Calculated properties

monoclinic In2Al2BP5 (Cm, monoclinic), -2.4% biaxial strain in the (010) plane by HSE06 → average volume per atom 20 A^3/atom
hexagonal CsScS2 (P63/mmc, hexagonal), at 1 GPa by r²SCAN+SOC → mh* (harmonic average over directions) 0.672 m_e
CrMoC2 (P-6m2) by MACE-MPA-0 (machine-learned potential) → formation energy per atom 0.0 eV/atom
tetragonal Lu3PdNi2 (P4/mmm, tetragonal), -1% biaxial strain in the (100) plane by r2SCAN → mean density of states in a window of roughly ±0.2 eV centred on EF 0.563 states/eV per atom, ΔE vs. the undeformed cell 1.794 meV/atom, mean biaxial stress (tension positive) -1.714 GPa
Cu2Fe2TeO6 (C2/m) by HSE06 → highest spin moment of any atom 3.590 μB
cubic LaGaO3 by PBEsol → average volume per atom 12 A^3/atom; vs experiment: LaGaO3 (Pnma): volume = 11.78 Å³/atom (diffraction)
Rb2LiCrH6 (P-3m1) by PBEsol (remark: without LO-TO splitting) → highest phonon wavenumber at q = 0 (without LO–TO splitting) 1502 cm-1
monoclinic Ag2CuSn9 (C2/m, monoclinic) by PET-OMat-S (machine-learned potential) → formation energy per atom 0.1 eV/atom
orthorhombic Ru5Al2In (Cmmm, orthorhombic) by PET-OMat-S (machine-learned potential) → incompressibility 203 GPa
tetragonal Ba2Au6SiGe (P4mm, tetragonal), at 8 GPa by r2SCAN → calculated energy gap 0.0 eV
orthorhombic In4AlAs4Sb (Imm2, orthorhombic) by SevenNet-l3i5 (machine-learned potential) → average volume per atom 30 A^3/atom
triclinic C14H12N2O4 (P-1, triclinic), at 3 GPa by LDA → average volume per atom 7 A^3/atom; vs experiment: C14H12N2O4 (P-1) at ambient pressure: volume = 9.71 Å³/atom (173 K, diffraction)
monoclinic Ge4Sn4S2Te5Se (P2/m, monoclinic), +1.5% biaxial strain in the (001) plane by PBEsol → average volume per atom 26 A^3/atom
triclinic C5H4N2O3S2 (P-1, triclinic), at 4 GPa by HSE06+D3 → length of lattice vector a 5.573 Å, lattice parameter b 7.108 Å, unit-cell edge length c 8.476 Å, mass density 2.223 g/cm^3, average distance from each atom to its closest neighbor 1.229 Å, minimum distance from N to its nearest neighbors 1.012 Å; vs experiment: C5H4N2O3S2 (P-1): a = 5.833, b = 7.459, c = 9.197 Å (293 K, X-ray diffraction, on the paper's own axes)
orthorhombic BeAg2GeTe4 (Ama2, orthorhombic) by r2SCAN → formation energy per atom -0.1 eV/atom
trigonal HfNbVTe6 (P3m1, trigonal) by optB88-vdW (remark: doubtful: it includes the strain energy of another functional's geometry) → formation energy per atom -0.5 eV/atom
trigonal Pt2PdCo3 (P3m1, trigonal) by rMS-RPBEl → magnetic moment 1.1 μB per atom
3R-InAgO2 by PBEsol (remark: doubtful: the gap is so narrow that the bands may be inverted) → mh* (harmonic average over directions) 1.088 m_e
tetragonal Cs2CrOBr5 (I4mm, tetragonal) by PBEsol → formation energy per atom -1.4 eV/atom
orthorhombic B6NP5 (Pmm2, orthorhombic), +3% biaxial strain in the (001) plane by TASK → calculated direct gap Eg,dir 1.139 eV
cubic IrNi7 (Fm-3m, cubic) by PBEsol+SOC → mean density of states in a window of roughly ±0.2 eV centred on EF 1.777 states/eV per atom, highest spin moment of any atom 0.770 μB, largest absolute orbital contribution to an atom's magnetic moment 0.066 μB
trigonal NbSnS3Se (P3m1, trigonal) by rVV10 → average volume per atom 22 A^3/atom
cubic Pd3Se4 (Fd-3m, cubic), on the lattice of Mn3Se4 by PET-OMat-S (machine-learned potential) → incompressibility 68 GPa
D019 Fe3Ga (P63/mmc, hexagonal), -3% biaxial strain in the (0001) plane, other dimensions held by PBEsol+DMFT → long-time d-shell moment in the paramagnet (maximum over sites) 1.263 μB, largest instantaneous d-shell magnetic moment 2.080 μB, mass enhancement factor 3.245
rhombohedral LiAlS2 (R-3m, rhombohedral) by r2SCAN → average volume per atom 19 A^3/atom
tetragonal V2Ru (I4/mmm, tetragonal) by LDA → elastic Debye temperature θD 522.1 K
rhombohedral CuMn2IO6 (R3, rhombohedral) by HSE06 → calculated energy gap 0.9 eV
orthorhombic CH4N2O (Pnma, orthorhombic) by HSE06+D3 (remark: doubtful: two programs disagree under rVV10) → length of lattice vector a 7.566 Å
orthorhombic Sn2Pb3Si3 (Amm2, orthorhombic), +1.5% biaxial strain in the (001) plane by PET-MAD-S 1.6 (machine-learned potential) → average volume per atom 32 A^3/atom
monoclinic In2Ga2Te3S (Cm, monoclinic) by vdW-DF2 (remark: doubtful: it includes the strain energy of another functional's geometry) → total energy with respect to the Fmm2-ordered phase 0.929 meV/atom
monoclinic CMn2 (C2/m, monoclinic), spins up-up-down-down by r2SCAN → mean density of states in a window of roughly ±0.4 eV centred on EF 0.516 states/eV per atom, highest spin moment of any atom 2.440 μB
Ruddlesden-Popper Ba2ZrO4 (I4/mmm), +1.5% shear strain between [001] and [100] by vdW-DF2 (remark: doubtful) → mh* (harmonic average over directions) 1.801 m_e